First-principles data

| compound | space group | system | method | remark | volume [Å³ per atom] | experiment |
|---|---|---|---|---|---|---|
| TiNbRu2 | P4/mmm, no. 123 | uniaxially strained by -2.25% along [110] | r2SCAN meta-GGA | - | 15 | - |
| Co2NF | P-4m2, no. 115 | at 5 gigapascals | MACE-MPA-0 (machine-learned potential) | doubtful: it relaxed to a cell whose proportions differ from the given one's by over 8% | 13 | - |
| EuPbSiO4 | P212121, no. 19 | - | PBE+U | - | 15 | - |
| NaMg4Sc | F-43m | +2.4% uniaxial strain along [111] | SevenNet-0 (machine-learned potential) | - | 26 | - |
| GeCuPF | P4/mmm, no. 123 | - | PET-MAD-S 1.6 (machine-learned potential) | - | 15 | - |
| RbPbBr2I | P4/mmm, no. 123 | - | PBE+SOC | - | 46 | - |
| W2S3Se | Cm, no. 8 | at 2 gigapascals | GFN1-xTB (tight binding) | - | 17 | - |
| RuAl5Cu | P-6m2, no. 187 | - | DFT (PBE) | doubtful: the k-mesh, or the interpolation on it, may be too coarse | 15 | - |
| BiO2 | P42/mnm | started as Imma | r2SCAN+rVV10 | - | 15 | BiO2 (P21/m): volume 23.80 Å³/atom (298 K, diffraction) |
| Be3MnAu3Hg | R3, no. 146 | - | DFT (PBEsol) | - | 14 | - |
| In3GaN3As | Pm, no. 6 | uniaxially strained by -3.6% along [100] | DFT-LDA | - | 16 | - |
| SrMg2As2 | P-3m1, no. 164 | - | MACE-MPA-0 (machine-learned potential) | - | 25 | - |
| SiSn | I-4m2, no. 119 | - | MACE-MPA-0 (machine-learned potential) | - | 22 | - |
| Mn6IrAu | P-6m2, no. 187 | - | MACE-MPA-0 (machine-learned potential) | - | 13 | - |
| Na2La2SbCl5 | I4/mmm | at 6 GPa | SevenNet-l3i5+D3(BJ) (machine-learned potential) | - | 28 | - |
| Ca4P2O | I4/mmm | +1.5% biaxial strain in the (110) plane | PET-OMAD-S (machine-learned potential) | - | 22 | - |